formula  symmetry  case  theory  calculated bandgap energy [eV]  lab value
CrPt5  Cmmm  (010) surface, 5.8 Å film  HISS  0.0  -
In2AsSb  I-42d, No. 122  -  DFT (r2SCAN)  0.0  InAs0.50Sb0.50 (alloy, zinc blende, F-43m): band gap = 0.11 eV (film, 5 K, magneto-infrared transmission)
Li2PbGeCl6  R3  -  hybrid DFT (HSE06)  4.8  -
BiPdMg4(001) surface  C2/c, No. 15  slab thickness = 7.9 Å  DFT (PBEsol)  0.0  -
Ga4AlP3Sb2  Cm  -  hybrid DFT (HSE06)  1.2  -
Sn5Mg3O8  P4mm, No. 99  -  RS-DDH  2.0  -
In4AuPd(101) surface  P4/mmm, No. 123  slab thickness = 11.1 Å  hybrid DFT (HSE06)  0.0  -
AlNi2V(110) surface  Fm-3m, No. 225  slab thickness = 6.1 Å  hybrid DFT (HSE06)  0.0  bulk AlNi2V (Heusler, Fm-3m): band gap = 0 eV (a metal, no gap)